DFT results

A (110) slab of tetragonal LaNaS₂ [I4₁/amd] (6.1 Å film) was studied in DFT (PBE), where its electron affinity equals 2.24 eV.
A (100) surface slab of AgAu₅ (about 14 Å thick ({111} on the underlying cubic axes), with Pt for the outermost Au) was studied in DFT (PBEsol), where its WF equals 5.97 eV.
orthorhombic HgCs₂Te₂ [Pbam] was studied in PET-MAD-S 1.6 (machine-learned potential), where its formation enthalpy equals -0.96 eV/atom.
Within DFT (PBE), monoclinic Al₂InN₃ [Cm] is found to have an average nearest-neighbor distance around Al (CN = 4) of 1.935 Å.
Within DFT (PBE), a neutral W vacancy (V(W)) in β-WSi₂ (27-atom cell, W-rich) is found to have a formation enthalpy of 1.90 eV.
A (100) slab of orthorhombic Hf₂CSi [Imm2] (6.2 Å film) was studied in r2SCAN meta-GGA, where its WF equals 3.81 eV.
A (110) slab of chalcopyrite CdGeAs₂ [I4̄2d] (4.3 Å film) was studied in DFT (PBE), where its surface energy per unit area equals 0.38 J m⁻².
trigonal Mo₂Se₃Te [P3m1] (under -3% of biaxial strain in the (0001) plane) was studied in r2SCAN meta-GGA, where its computed widest DOS gap near the Fermi level EF equals 0.781 eV and its computed electronic gap between occupied and empty levels equals 0.781 eV. In experiments on Mo2Se3Te (alloy, P63/mmc), the optical gap is 1.42 eV (1 layer, photoluminescence peak).
cubic LaPb₂PO₆ [Fm3̄m] was studied in DFT (PBEsol), where its volumetric mass density equals 8.572 g cm⁻³, its mean nearest-neighbor separation equals 2.011 Å, its a equals 8.078 Å and its average nearest-neighbor distance around Pb (CN = 12) equals 2.872 Å.
The (010) surface of Hf2Ti2NbN5 [Imm2] (4.4 Å film) was studied in r2SCAN meta-GGA, where its WF equals 2.65 eV.
monoclinic W₂PN₃ [Cm] was studied in DFT (PBEsol), where its formation enthalpy equals -0.33 eV/atom.
Within vdW-DF-C09, a sheet of YOI [P4/nmm] (1 layer) is found to have an E_vac − E_VBM of 6.30 eV.
Within rev-vdW-DF2, rhombohedral B₂CTe [R3m] is found to have an a of 3.085 Å and a c of 18.36 Å.
rhombohedral Sn₂MoS₆ [R3̄] was studied in rev-vdW-DF2, where its a equals 6.396 Å, its c equals 16.47 Å, its volumetric mass density equals 4.488 g cm⁻³ and its mean interlayer distance equals 5.490 Å.
Within PBE+D3(BJ), a 2D form of monoclinic Pt₂SnSSe₅ [Cm] (1 layer) (remark: doubtful) is found to have an E_vac − E_VBM of 5.51 eV.
A substitutional P impurity at the Te site (P(Te)) (next to 3 Cd and 1 Hg) in rhombohedral Hg₂Cd₃Se₂Te₃ [R3m] (16.7% P) was studied in r2SCAN meta-GGA, where its computed electronic gap between occupied and empty levels equals 0.000 eV.